According to GGA-PBEsol, Co2Sn3 in P63/mmc has a heat of formation of -0.09 eV/atom.

At the rVV10 level, Sn2TaS4Se2 in No. 12 shows a heat of formation of -0.59 eV/atom.

According to r²SCAN, Au3MnTi4 in No. 123 has a heat of formation of -0.39 eV/atom.

At the GGA-PBEsol level, NbTaSrBaO6 in No. 216 shows a heat of formation of -2.96 eV/atom.

According to GGA-PBEsol, GaLi2Ca in No. 225 has a heat of formation of -0.22 eV/atom.

At the WC level, Co5Al4Ge in P4/mmm (remark: doubtful: it includes the strain energy of another functional's geometry) shows a heat of formation of -0.52 eV/atom.

In the lab, SnK2Br6 (P21/c) shows a formation enthalpy of -1214 kJ/mol (at 298 K, by solution calorimetry). At the r²SCAN level, SnK2Br6 in No. 87 shows a heat of formation of -1.48 eV/atom.

At the mBEEF level, foordite Nb2SnO6 shows a heat of formation of -2.61 eV/atom.

According to PET-OMat-S (machine-learned potential), GaZn2Pd4Mg in No. 65 has a heat of formation of -0.64 eV/atom.

In experiments on NaHO (Cmcm), the formation enthalpy is -425.61 kJ/mol (298.15 K). At the LDA level, monoclinic NaHO shows a heat of formation of -1.56 eV/atom.

At the PET-OMat-S (machine-learned potential) level, FeMnGe2 in No. 123 shows a heat of formation of 0.03 eV/atom.

At the r²SCAN level, Ni6PtGe in No. 187 (spins ferromagnetic) (remark: doubtful) shows a heat of formation of -0.12 eV/atom.

According to HSE06, ordered Tl2Se0.5S0.5 in No. 166 (remark: doubtful: it includes the strain energy of another functional's geometry) has a heat of formation of -0.36 eV/atom.

According to GGA-PBEsol, Pb5SSe2Te2 in No. 160 has a heat of formation of -0.47 eV/atom.

At the TM level, Ni3AgCuIn3 in Pmm2 shows a heat of formation of 0.02 eV/atom.

At the PET-OMat-S (machine-learned potential) level, Ga4Cu8Mn2TiZr in No. 139 shows a heat of formation of -0.15 eV/atom.

According to HSE06, In3Sc4N7 in No. 139 (I4/mmm order with 57% unlike pairs) has a heat of formation of -1.07 eV/atom.

At the vdW-DF level, Cr4NiGaS8 in F-43m (remark: doubtful: it includes the strain energy of another functional's geometry) shows a heat of formation of -0.82 eV/atom.

According to AM05, BiLi5O5 in No. 12 (remark: doubtful: it includes the strain energy of another functional's geometry) has a heat of formation of -1.61 eV/atom.

At the r²SCAN level, GaVO3 in No. 161 shows a heat of formation of -2.35 eV/atom.

According to GGA-PBEsol, RuRh2In3 in I4/mmm (I4/mmm order with 56% unlike pairs) has a heat of formation of -0.31 eV/atom.

According to PET-OMat-S (machine-learned potential), CdNa2SiSeS3 in No. 35 has a heat of formation of -0.86 eV/atom.

At the r2SCAN+rVV10 level, In4SeS2 in No. 166 shows a heat of formation of -0.52 eV/atom.

According to PET-MAD-S 1.6+D3(BJ) (machine-learned potential), AlAgP2SeS5 in No. 1 has a heat of formation of -0.58 eV/atom.